Computed values

DFT (PBE) gives Cu₅Sn₂S₇ (C2) a magnetization M of 0.00 μB/atom. DFT (r2SCAN) gives B3 silver(I) fluoride a theoretical density of 5.50 g cm⁻³ and an atomization energy per atom of 2.88 eV/atom. Experimentally, AgF (Fm-3m) has a density of 7.076 g/cm³ (293 K) and a cohesive energy of 571 kJ/mol (heats of formation). r²SCAN+rVV10 gives HfSn₂OF₆ (P-1) a theoretical density of 5.43 g cm⁻³, an E_compound − E_competing phases of 55 meV/atom and an atomization energy per atom of 5.21 eV/atom. DFT (r2SCAN) predicts that Ca2PF (Pmmn) has an E_f of -2.41 eV/atom. r²SCAN+U predicts that Cs₂CrVF₆ (I4/mmm) has a magnetization M of 0.00 μB/atom. r²SCAN+rVV10 gives Tl2PtI5Cl (P21) a theoretical density of 6.86 g cm⁻³, an E_compound − E_competing phases of 9 meV/atom and an atomization energy per atom of 2.70 eV/atom. r²SCAN+rVV10 gives BaAgBi (P6₃/mmc) an elastic shear modulus of 26 GPa and a Young's modulus of 65 GPa. r²SCAN+U gives Cs₉Mn₅F₂₄ (Pmmm) an average volume per atom of 19.6 Å^3/atom. r²SCAN+rVV10 gives KFe₄Se₄ (Amm2) a computed minimum direct band gap of 0.19 eV. DFT (r2SCAN) predicts that Sc₂PbN (P6₃/mmc) has a magnetization M of 0.00 μB/atom. DFT (r2SCAN) predicts that KMn₃O₆ (Cm) has a computed minimum direct band gap of 1.05 eV. DFT (r2SCAN) gives zavaritskite (bismuth oxyfluoride) an average volume per atom of 15.2 Å^3/atom. In experiments on it, the volume is 14.57 Å³/atom (diffraction). DFT (r2SCAN) gives Mn₄FeIr₃H (P4/mmm) a largest atomic magnetic moment of 3.16 μ_B, a μ_0M_s of 0.24 T, a magnitude of the spin polarization at the Fermi level of 1 % and a min(E_non-FM) − EFM of -186 meV per magnetic atom. r²SCAN+rVV10 predicts that Gd3NCl6 (P-1) has a theoretical density of 4.67 g cm⁻³, an E_compound − E_competing phases of 26 meV/atom and an atomization energy per atom of 5.10 eV/atom. r²SCAN+rVV10 predicts that GeF2 (P213) has an E_f of -2.04 eV/atom. Experimentally, GeF2 (P212121) has a formation enthalpy of -157.35 kcal/mol (298 K). DFT (r2SCAN) gives Li₂MgH₄ (Cmmm) a magnetization M of 0.00 μB/atom. r²SCAN+U gives manganese hexafluorozirconate (P6₃/mmc) a magnetization M of 0.00 μB/atom. DFT (r2SCAN) gives Ba₂SrSi₃O₉ (P6₃/m) an average volume per atom of 15.9 Å^3/atom. DFT (PBE) gives potassium lithium sulfate (P6₃) a magnetization M of 0.00 μB/atom. DFT (r2SCAN) predicts that Ba3V2S8 (R-3m) has a theoretical density of 3.74 g cm⁻³, an E_compound − E_competing phases of -19 meV/atom and an atomization energy per atom of 4.71 eV/atom. DFT (PBE) gives NiSi₂P₃ (Imm2) a computed VBM–CBM gap of 0.00 eV. DFT (r2SCAN) predicts that HfTa₃B₄ (Pm) has a theoretical density of 13.71 g cm⁻³, an E_compound − E_competing phases of -2 meV/atom, an atomization energy per atom of 7.74 eV/atom and a total density of states (TDOS) at EF of 0.19 per eV per atom. DFT (PBE) predicts that MgMn2O4 (Imma) has an average volume per atom of 10.6 Å^3/atom. When MgMn2O4 (I41/amd) is measured, the volume is 10.88 Å³/atom (diffraction). DFT (r2SCAN) predicts that Tl₂Ca₂O₅ (Cmc2₁) has a theoretical density of 7.43 g cm⁻³, an E_compound − E_competing phases of -3 meV/atom and an atomization energy per atom of 4.39 eV/atom.